DFT results

Task: estimate the evGW0@r²SCAN result for Ag₂NaRbSe₂Te₄ (space group C2).
Answer: calculated energy band gap 0.60 eV

Task: estimate the r2SCAN result for Br₂Cl₄Rb₂Ti (space group I4/mmm).
Answer: calculated energy band gap 2.04 eV

Q: What does MS-PBEl give for CaGePRu₂ (space group I4mm)?
A: The calculated energy band gap is 0.00 eV.

Task: estimate the r2SCAN result for Al₂CaTe₄ (space group P4/nbm) (+1% biaxial strain in the (001) plane).
Answer: calculated energy band gap 1.75 eV

Q: What does r2SCAN give for CdLiSb (space group P6₃mc)?
A: The calculated energy band gap is 0.51 eV.

Experiment gives unstrained AgAlS2 (I-42d) a band gap of 3.13 eV (single crystal, room-temperature gap).
Task: estimate the DD-RSH-CAM result for chalcopyrite AgAlS2 (space group I-42d) (+2.4% biaxial strain in the (110) plane).
Answer: calculated energy band gap 3.58 eV

Task: estimate the HISS result for IrNi₃Y₂ (space group R-3m) (on the lattice of Sc2IrNi3).
Answer: calculated energy band gap 0.00 eV

Task: estimate the r²SCAN+rVV10 result for SrMgZn2Ge2 (space group P-3m1) (-1.6% biaxial strain in the (0001) plane).
Answer: calculated energy band gap 0.00 eV

Task: estimate the OFR2 result for Sc₂Se₂Te (space group Immm).
Answer: calculated energy band gap 0.90 eV

Q: What does AM05 give for Al₄AsSb₃ (space group R-3m) (at 1.5 GPa)?
A: The calculated energy band gap is 0.00 eV.

Task: estimate the r2SCAN result for AgPd₂Sn (space group P4/mmm) (on the lattice of Au2AgSn).
Answer: calculated energy band gap 0.00 eV

Task: estimate the LDA result for IrRu₅Ti₂ (space group Amm2).
Answer: calculated energy band gap 0.00 eV

Q: What does HISS give for LaSiZn (space group P6₃/mmc)?
A: The calculated energy band gap is 0.00 eV.

Task: estimate the HSE06@PBE result for vacancy-ordered double perovskite Rb2PdCl6 (space group Fm-3m).
Answer: calculated energy band gap 2.45 eV

Q: What does HSE06 give for Se₂Te₂VZr (space group P2/m)?
A: The calculated energy band gap is 0.00 eV.

Q: What does HSE06+D3(BJ) give for Ga₇InS₂Se₆ (space group P3m1) (+1% uniaxial strain along [11-20])?
A: The calculated energy band gap is 1.67 eV.